How well do first-principles methods describe B2 CoBe?

Volume: calculated: DFT (r2SCAN) 8.52 Å³/atom; DFT (LDA) 8.147 Å³/atom; DFT (PBEsol) 8.445 Å³/atom; PET-OMat-S (machine-learned potential) 8.701 Å³/atom; TPSS 8.537 Å³/atom; MACE-MPA-0 (machine-learned potential) 8.655 Å³/atom; rev-vdW-DF2 8.584 Å³/atom; revTPSS 8.44 Å³/atom; DFT (PBE) 8.704 Å³/atom | expt.: 8.85 Å³/atom (diffraction)
Lattice constant a: calculated: DFT (r2SCAN) 2.574 Å; DFT (PBE) 2.592 Å; DFT (PBEsol) 2.565 Å | expt.: 2.606 Å (CsCl type); 2.624 Å (B2); 2.61 Å (CsCl type, 298 K)
Density: calculated: DFT (PBE) 6.47 g/cm³; revTPSS 6.68 g/cm³; DFT (PBEsol) 6.682 g/cm³; DFT (r2SCAN) 6.62 g/cm³ | expt.: 6.307 g/cm³ (X-ray density)